DFT results

* tetragonal In₂AlSb₃ (space group I-4m2, #119): r2SCAN+rVV10 lattice thermal conductivity along the most conductive direction at room temperature (BTE, r2SCAN) 13.62 W/(m·K)
* trigonal Bi₁₃As₂ (space group P-3m1, #164): r2SCAN+rVV10 net magnetic moment μ 0.0 μ_B/atom
* orthorhombic Ru₂Ir (space group Cmcm, #63), wavelength: 633, thickness: 10: PBEsol lowest plasma energy ħω_p over all polarisations 6.79 eV, Ep,mid/Ep,max of the three principal plasma energies 1, reflectivity R(λ = 633 nm) 76 %, −Re(ε)/Im(ε) at a wavelength of 633 nm 0.56, L* colour parameter 89, a* value 1
* α-boron suboxide: a fit to the RPA's screening (on r2SCAN's bands) inverse screening length 1.50 Å⁻¹
* MgNiP2O7 (space group C2): HSE06, on the structure from r2SCAN+U ε∞ 2.85
* hexagonal SrAu₄Zn (space group P-6m2, #187), (11-22) facet: r2SCAN vacuum work function 3.9 eV
* melilite-type La₂Be₂GeO₇: HSE06 mean atomic volume 12 A^3/atom [experiment: volume = 12.26 Å³/atom (diffraction)]
* monoclinic CsRbSiO₃ (space group C2/m, #12): PBE0 mean atomic volume 20 A^3/atom
* tetragonal Mn₃Cu₂As₃ (space group I4/mmm, #139), (101) facet: r2SCAN vacuum work function 4.7 eV
* monoclinic TlSbO₂ (space group C2/c, #15): r2SCAN net magnetic moment μ 0.0 μ_B/atom
* orthorhombic CaCo₂B₆ (space group Immm, #71): r2SCAN mean atomic volume 9 A^3/atom
* tetragonal NaBaCdGaS₄ (space group I-4, #82): r2SCAN crystal density 3.96 g/cm³, energy above the convex hull of competing phases 14 meV atom⁻¹, cohesion energy 3.73 eV/atom
* rhombohedral Hf₂ONCl₂ (space group R3m, #160): r2SCAN net magnetic moment μ 0.0 μ_B/atom
* tetragonal GaSbO₄ (gallium antimonate) (space group I4₁md, #109): r2SCAN αV/3 at room temperature (r2SCAN, full QHA) 5.0 10⁻⁶/K, proportion of the positive part of the thermal expansion coefficient α at room temperature cancelled by phonons with Grüneisen parameter γ < 0, from the r2SCAN functional 1 %, κ_lat/α_linear (r2SCAN, 300 K) 5.08 MW/m
* cubic ZrRhAs (space group F-43m, #216), carriers: holes: PBEsol, with the gap widened to HSE06's high-frequency dielectric constant with the band gap corrected to the HSE06 value 14.2, ε_static (Eg widened to the HSE06 value) 20.3
* monoclinic Ca₂ZnAs₂ (space group Pm, #6): r2SCAN bulk modulus K 53 GPa
* cubic PtHg₄ (space group Im-3m, #229), (100) facet: r2SCAN specific surface energy 0.8 J/m²
* monoclinic CaCo₆O₁₂ (space group C2/m, #12): r2SCAN+U maximum on-site magnetic moment 1.00 μB, magnetic polarization J 0.00 T, FM stabilisation energy against the most favourable competing order -20 meV per magnetic atom
* Hf4NbOsBi2 (space group I4/mcm): r2SCAN net magnetic moment μ 0.0 μ_B/atom
* Cs4Cd2GeSiTe8 (space group P-42m): r2SCAN+rVV10 net magnetic moment μ 0.0 μ_B/atom
* rhombohedral Na₂Li₂CaBi₂ (space group R-3m, #166): HSE06+D3 computed direct gap Eg^dir 1.27 eV, crystal density 5.09 g/cm³
* CsCl-type LaMg: PBEsol E_form -0.1 eV/atom [experiment: formation enthalpy = -5.7 kcal/mol (298 K)]
* KInSiTe4 (space group I222), temperature: 900, bands: hse06, carriers: electrons, doping: 19: r2SCAN's bands fitted to HSE06's (with spin-orbit coupling) energy gap Eg of the band structure used, at the HSE06+SOC level 1.48 eV
* monoclinic Sr₂InIrO₆ (space group C2/m, #12): r2SCAN shear modulus of elasticity 54 GPa, Young's modulus (Y) 145 GPa